Co2SbAsS2 (P21, No. 4), (001) facet, 17.2 Å thin film | DFT (PBE) | theoretical band-gap energy: 0.3 eV
Li2BiNbO6 (R-3) | HSE06@PBE | theoretical band-gap energy: 2.7 eV
GaAl3PSb2As (Pm, No. 6) | r2SCAN+rVV10 | theoretical band-gap energy: 1.0 eV
matlockite-type BaHCl | PBE+D3(BJ) | theoretical band-gap energy: 3.5 eV
ScGaAlInO6 (R3) | HSE06 hybrid DFT | theoretical band-gap energy: 5.1 eV
LiAg4Cl5 (P-1, No. 2) | GFN1-xTB (tight binding) | theoretical band-gap energy: 1.9 eV
Na2Cd3SeS3 (R3m) | HSE06@PBE | theoretical band-gap energy: 2.1 eV
As2Se3 (C2/m, No. 12), two-dimensional (2D) nanosheet, 2-layer slab | HSE06 hybrid DFT (remark: doubtful: the k-points may have missed a band edge, or a crossing of bands) | theoretical band-gap energy: 1.3 eV [measured: bulk As2Se3 (amorphous): optical gap = 1.76 eV (298 K, Tauc gap)]
Hf2ZrTiO8 (I-4, No. 82) | HSE06 hybrid DFT | theoretical band-gap energy: 5.1 eV
Pt2SSeTe2 (P3m1) | DFT-LDA | theoretical band-gap energy: 0.0 eV
GaInAsBi (P3m1), (11-20) surface, 8.7 Å film | DFT-LDA | theoretical band-gap energy: 0.7 eV
In2O3 (C2/m, No. 12) | HSE06@PBE | theoretical band-gap energy: 2.2 eV [measured: In2O3 (cubic bixbyite, Ia-3): band gap = 2.7 eV (single crystal, photoemission)]